DFT results

Q: What does HSE06 give for SrGa4 [I4/mmm]?
A: The formation energy per atom is -0.44 eV per atom.

Q: What does r²SCAN give for orthorhombic Ga2S3 [No. 44] (under biaxial strain of +0.5% in the (001) plane)?
A: The computed energy gap is 1.95 eV.
In the lab, unstrained Ga2S3 (monoclinic, Cc) shows a band gap of 3.05 eV (single crystal, 300 K, thermoreflectance).

Task: estimate the r²SCAN result for monoclinic Mg4PtAu3Ga2 [No. 5].
Answer: average distance from Pt to its 10 nearest neighbors 2.758 Å and average distance from Au to its 10 nearest neighbors 2.808 Å

Task: estimate the LDA result for triclinic K2SeSO5 [No. 1].
Answer: computed energy gap 3.93 eV

Task: estimate the r²SCAN result for trigonal Sn2Ge9Si [No. 156].
Answer: lowest zone-centre optic mode frequency (negative when imaginary) 36.07 cm^-1

Q: What does r²SCAN give for Nb2RuN [P-6m2]?
A: The computed energy gap is 0.00 eV.

Q: What does GFN1-xTB (tight binding) give for InAl5As3P3 [P3m1]?
A: The atomic volume is 22.3 Å³ per atom.

Q: What does r²SCAN+D3(BJ) give for trigonal AgAlS2 [No. 156] (under biaxial strain of -1% in the (10-10) plane)?
A: The strain energy per atom is 2.074 meV per atom and the average in-plane normal stress (+ tensile, − compressive) is -1.850 GPa.

Task: estimate the LDA result for tetragonal Zn4NiAu [No. 123] (keeping the Pt4NiAu lattice).
Answer: mean density of states in a window of roughly ±0.2 eV centred on EF 0.372 states/eV per atom

Task: estimate the HSE06 result for ZnIn3SbTe4 [P1] (remark: without LO-TO splitting).
Answer: maximum zone-center phonon frequency (no LO-TO splitting) 184 cm^-1

Q: What does r²SCAN give for two-layer pseudowollastonite (CaSiO3) [No. 15] (uniaxial strain ε = +1.2% along [001])?
A: The εs is 9.2.
In the lab, unstrained CaSiO3 (α, C2/c) shows a static permittivity of 6.82 (ceramic, at microwave frequency).

Q: What does BEEF-vdW give for tetragonal KAg2SbSe4 [No. 121]?
A: The formation energy per atom is -0.39 eV per atom.

Q: What does HSE06 give for monoclinic SrCa3Sn2O8 [No. 6]?
A: The computed energy gap is 4.46 eV.

Q: What does PBEsol give for monoclinic SrMg2As2 [No. 12]?
A: The atomic volume is 24.6 Å³ per atom.

Q: What does r²SCAN give for monoclinic Sn3Ge2Si7 [No. 8]?
A: The formation energy per atom is 0.11 eV per atom.

Q: What does LDA give for orthorhombic Si2Ge3C [No. 44] (pressurized to 5 GPa)?
A: The atomic volume is 16.4 Å³ per atom.

Q: What does HSE06 give for trigonal SnSi5 [No. 156]?
A: The atomic volume is 22.2 Å³ per atom.

Task: estimate the RPA@r²SCAN result for WRh3 [Pm-3m].
Answer: formation energy per atom -0.20 eV per atom

Task: estimate the HSE06 result for trigonal Al2NP [No. 156].
Answer: computed direct gap Eg,dir 0.657 eV

Task: estimate the MEAM (force field) result for L12 TiCo3 [Pm-3m] (+2.4% biaxial strain in the (110) plane).
Answer: lowest zone-centre optic mode frequency (negative when imaginary) 161.2 cm^-1

Task: estimate the TM result for trigonal GaAlN2 [No. 156].
Answer: computed direct gap Eg,dir 2.873 eV

Task: estimate the TASK result for monoclinic Si2TeS3 [No. 5].
Answer: reciprocal of the direction-averaged inverse hole effective mass 1.699 mₑ

Q: What does PBEsol give for trigonal Ga3AlP4 [No. 156]?
A: The computed direct gap Eg,dir is 1.420 eV.

Task: estimate the HSE06 result for tetragonal Sc3Os2Au [No. 123].
Answer: atomic volume 17.3 Å³ per atom